[SCAN] ZrSiO₄ (space group R-3m), at 2 GPa: computed direct band gap = 4.223 eV
[GW (G₀W₀@PBE)] half-Heusler NbCoSn, -1.5% biaxial strain in the (001) plane: computed direct band gap = 1.651 eV
[WC] Si₃Ge₂Sn (space group P3m1), -0.5% biaxial strain in the (0001) plane: computed direct band gap = 0.211 eV
[DFT-PBEsol] AlPO₄ (space group I-4): computed direct band gap = 5.741 eV
[GW (G₀W₀@PBE)] Mg3ZnO4 (space group R-3m): computed direct band gap = 5.866 eV
[HSE06@PBE] monoclinic ZrO₂ (space group P2₁/c), +1.5% uniaxial strain along [010]: computed direct band gap = 5.677 eV [experiment: unstrained ZrO2 (monoclinic, P21/c): smallest direct gap 5.3 eV (electron energy loss spectroscopy)]
[DFT-HSE06] Sc₃AlGaN₅ (space group Imm2): computed direct band gap = 2.206 eV
[DFT (LDA)] CuPt-ordered InGaP₂ (space group R3m), +3% biaxial strain in the (0001) plane, other dimensions held: computed direct band gap = 0.439 eV [experiment: unstrained Ga0.5In0.5P (CuPt-ordered, R3m): band gap 1.85 eV (298 K, ordered alloy, smallest gap observed)]
[DFT-PBE] TiSn2Se6, sheet, +3% uniaxial strain along a shortest lattice vector (remark: doubtful: the gap is so narrow that the bands may be crossed or inverted): computed direct band gap = 0.561 eV
[HSE06@PBE] BiAlO3 (space group R3m), at 5 GPa: computed direct band gap = 3.877 eV
[DFT-PBEsol] CsCuSe₂ (space group Cmcm): computed direct band gap = 0.789 eV
[HSEsol] ZnBi₂GeO₆ (space group R3), on the lattice of ZnBi2SnO6: computed direct band gap = 4.503 eV
[PBE0] 2H-WSe₂: computed direct band gap = 2.854 eV [experiment: smallest direct gap 1.62 eV (spectroscopic ellipsometry)]
[DFT (LDA)] Ga₅P₃As₂ (space group R3m), -2.25% biaxial strain in the (0001) plane: computed direct band gap = 0.698 eV [experiment: GaP0.6As0.4 (alloy, F-43m): smallest direct gap 2.16 eV (polycrystal, 1e+17 carriers per cm³, 300 K, electroreflectance)]
[DFT-PBE] Hf₄SSe₇, isolated sheet: computed direct band gap = 0.676 eV
[DFT-PBEsol] LaPb₂NbO₆ (space group Amm2): computed direct band gap = 2.724 eV
[optB88-vdW] Ca2BiTaO6 (space group I4/m), at 8 GPa: computed direct band gap = 2.328 eV
[PBEsol0] brookite (TiO₂): computed direct band gap = 4.504 eV [experiment: band gap 3.2 eV (brookite, approximate)]
[HSE06@PBE] HfSi₂N₄ (space group P2₁/m): computed direct band gap = 3.608 eV
[AM05] cubic NaTaO₃ (space group Pm-3m): computed direct band gap = 3.003 eV [experiment: NaTaO3 (perovskite, Pnma): band gap 4.0 eV (powder, solid-state synthesis at 850 °C)]
[r2SCAN+rVV10] B₂NP (space group P-6m2): computed direct band gap = 0.624 eV
[GW (G₀W₀@PBE)] S (space group P3221): computed direct band gap = 3.460 eV
[HSE06+D3(BJ)-ATM] NaCa₂LaTi₄O₁₂ (space group P-42m), +1.6% biaxial strain in the (100) plane: computed direct band gap = 3.301 eV
[PBE0@PBE] GaAlPSb (space group Pmm2), +4.5% shear strain between [010] and [001] (remark: doubtful: the step to a band edge, which was taken from another method's bands, may not hold here): computed direct band gap = 1.628 eV
[DFT-HSE06] MgZn₃Se₂Te₂ (space group P3m1), +2.4% biaxial strain in the (0001) plane, other dimensions held: computed direct band gap = 1.621 eV
[HSE06@PBE] In₄SeS₃ (space group P1): computed direct band gap = 2.205 eV
[DFT-HSE06] In₅P₃As₂ (space group I-4m2): computed direct band gap = 0.741 eV [experiment: In5P3As2 (alloy, F-43m): band gap 0.93 eV (film, 4 K, photoluminescence)]
[DFT (LDA)] Ga₂AlAs₃ (space group Imm2): computed direct band gap = 0.451 eV
[revPBE] BaSnS₃ (space group P6₃/mmc): computed direct band gap = 0.497 eV
[HSE06@PBE] HfZrSn₂Se₈ (space group C2), -1% biaxial strain in the (010) plane (remark: doubtful: the step to a band edge, which was taken from another method's bands, may not hold here): computed direct band gap = 1.722 eV
[rVV10] GeBi2Te4 (space group R3m): computed direct band gap = 0.355 eV [experiment: GeBi2Te4 (R-3m): band gap 0.2 eV (0 K)]
[HSEsol] InGaN2 (space group P3m1), at 2 GPa: computed direct band gap = 1.293 eV [experiment: In0.5Ga0.5N (alloy, wurtzite, P63mc): band gap 1.75 eV (film, 295 K, optical absorption)]